{"compound": "Al2 As3 In1", "space_group": "Cc", "method": "G0W0 with spin-orbit coupling", "calculated band gap E_g [eV]": 2.15}
{"compound": "Os1 Ru1 Ta2 (110)", "space_group": "Fm-3m", "method": "r2SCAN+rVV10", "specific surface energy [J/m^2]": 2.46}
{"compound": "Ca2 P3 Pd7 Zn1 (001)", "space_group": "I-4m2", "method": "r2SCAN meta-GGA", "ΔE_ads of undissociated N2 at the r²SCAN level [eV]": -0.29}
{"compound": "In1 Ni4 Y1 (010)", "space_group": "Cmmm", "method": "r2SCAN meta-GGA", "ΔE_ads of undissociated NH3 at the r²SCAN level [eV]": -0.75}
{"compound": "PaV2Si2C", "space_group": "P4/mmm", "method": "DFT (PBEsol)", "shear modulus G [GPa]": 136, "tensile modulus [GPa]": 334}
{"compound": "Co1 Fe3 N1", "space_group": "Pm-3m", "method": "r2SCAN meta-GGA", "largest atomic magnetic moment [Bohr magnetons]": 2.54, "saturation magnetisation μ_0M_s [T]": 2.16, "magnitude of the spin polarisation of the Fermi-level density of states [%]": 83, "FM stabilisation energy against the most favourable competing order [meV per magnetic atom]": 94}
{"compound": "Ni1 Pd1 Sb2 (02-21)", "space_group": "P-3m1", "system": "spin-restricted", "method": "r2SCAN+rVV10", "specific surface energy [J/m^2]": 1.14}
{"compound": "Li3Al3Sb4", "space_group": "P-42m", "method": "HSE06 with spin-orbit coupling", "offset of the lowest direct bandgap above the fundamental bandgap (HSE06 hybrid functional with spin–orbit interaction) [eV]": 0.00, "spin–orbit lowering of the HSE06 gap E_g [eV]": 0.22}
{"compound": "AgCrSe2", "space_group": "R3m", "method": "r2SCANh", "calculated band gap E_g [eV]": 1.32, "expt.": "band gap 0.5 eV (ordered layered phase, single crystal, optical conductivity from reflectivity)"}
{"compound": "Ba3 F48 P8 Pd1", "space_group": "Amm2", "method": "HSE06+D3", "volume per atom [A^3/atom]": 15.4}
{"compound": "As3 B4 S4", "space_group": "P-3", "method": "r2SCAN+rVV10", "formation energy per atom [eV atom⁻¹]": -0.34}
{"compound": "anti-CdCl2-type Cs2O", "space_group": "R-3m", "method": "r2SCAN+rVV10", "shear modulus G [GPa]": 6, "tensile modulus [GPa]": 17}
{"compound": "Hf1 Ti2", "space_group": "P6/mmm", "method": "r2SCAN meta-GGA", "largest atomic magnetic moment [Bohr magnetons]": 0.71, "saturation magnetisation μ_0M_s [T]": 0.00, "magnitude of the spin polarisation of the Fermi-level density of states [%]": 0.00, "FM stabilisation energy against the most favourable competing order [meV per magnetic atom]": -15.7}
{"compound": "NiCu12Ga3", "space_group": "Im-3m", "method": "r2SCAN meta-GGA", "volume per atom [A^3/atom]": 11.9}
{"compound": "La3 Tl1", "space_group": "Pm-3m", "method": "r2SCAN meta-GGA", "bulk modulus B [GPa]": 36}
{"compound": "Au1 Er2", "space_group": "Pnma", "method": "r2SCAN meta-GGA", "remark": "4f moments left out", "net magnetic moment μ [μ_B/atom]": 0.00}